First-principles data

Q: What does DFT-PBEsol give for orthorhombic Rh4Ge4As2S7 in Cmc21?
A: The formation energy is -0.59 eV/atom.

Experimentally, SmNbO4 (monoclinic fergusonite, C2/c) has a band gap of 4.95 eV (powder, UV-vis diffuse reflectance).
Q: What does DFT-HSE06 give for monoclinic SmNbO4 in P2/c (remark: 4f levels left out)?
A: The theoretical least direct gap is 5.33 eV.

Q: What does DFT-r2SCAN give for AlB2-type LuB2?
A: The resistivity at 300 K is 10.2 μΩ cm.

Task: estimate the DFT-HSE06 result for SrB2H6 in R-3.
Answer: theoretical least direct gap 5.36 eV

Q: What does r2SCAN+rVV10, from the Fermi surface give for tetragonal Sr5In3 in I4/mcm?
A: The mean plasma frequency is 2.01 eV.

Task: estimate the DFT-PBEsol result for trigonal NaZr2CO2 in P-3m1.
Answer: volume 12.4 Å³/atom

Task: estimate the DFT-HSE06 result for tetragonal Tl4WO5 in I4.
Answer: theoretical band gap 2.66 eV

Experimentally, Bi2Te3 (R-3m) has a volume of 33.95 Å³/atom (diffraction).
Task: estimate the r2SCAN+rVV10 result for rhombohedral Bi2Te3 in R-3m.
Answer: volume 35.1 Å³/atom